Computed values

- Ge2In4TbV6 in #191: DFT-PBE mean atomic volume 18 Å³ per atom
- hawleyite (CdS): MS2 theoretical band gap Eg 1.4 eV [measured: band gap 2.42 eV (sphalerite, 298 K)]
- B5N2P3 in #44: GFN1-xTB (tight binding) mean atomic volume 9 Å³ per atom
- CdS3Se2Zn4 in #160: DFT-PBEsol (remark: doubtful) mean clamped-ion dielectric constant 6.661, n_avg (long-wavelength limit, mean over directions) 2.581
- NiW3 in #221: MACE-MPA-0 (machine-learned potential) G_VRH 74.50 GPa, Hill Young's modulus EH 205.7 GPa, elastic constant C11 349.3 GPa, elastic constant C12 254.8 GPa, elastic constant C44 101.0 GPa, ν_VRH 0.380
- cubic O2Ti in #225: GW (G₀W₀@PBE) theoretical lowest direct bandgap 2.883 eV [measured: O2Ti (anatase, I41/amd): smallest direct gap 3.5 eV]
- BiSb3SeTe5 in #8, biaxially strained by +2.4% in the (100) plane: PBE+D3(BJ) cell parameter a 19.42 angstrom, length of lattice vector b 4.358 angstrom, lattice parameter c 7.561 angstrom, theoretical density 6.757 g/cm^3, avg. NN distance rNN 2.993 angstrom, smallest first-neighbour distance of antimony 2.829 angstrom
- Bi2La in #64: MACE-MPA-0 (machine-learned potential) (remark: without LO-TO splitting) highest optical phonon frequency at Γ 108 cm-1
- ScPb2TaO6 in Amm2: mBJ theoretical lowest direct bandgap 3.739 eV
- tetragonal rutile O2Sn: DFT-PBE mean atomic volume 12 Å³ per atom [measured: volume 11.91 Å³/atom (diffraction)]
- CaAl2HfO6 in Imm2: mBJ theoretical band gap Eg 5.7 eV
- CuMnO2 in #2, pressure: 5 GPa: LAK net magnetization 0.0 μB/atom
- CdSeTe4Zn4 in #99: DFT-PBE electronic DOS in a window of about ±0.2 eV centered on the Fermi energy 0.351 states/eV per atom
- ZrTi3Si2Ge2 in Pmm2: optB88-vdW (remark: doubtful: it includes the strain energy of another functional's geometry) E_form -0.4 eV atom⁻¹
- Sn3PbSi in R3m: PET-MAD-S 1.6 (machine-learned potential) G_VRH 19.08 GPa, Hill Young's modulus EH 49.82 GPa, elastic constant C11 70.02 GPa, elastic constant C12 30.17 GPa, elastic constant C13 26.47 GPa, elastic constant C33 77.70 GPa
- LuMnSi3 in P63/mmc: DFT-PBE net magnetization 0.2 μB/atom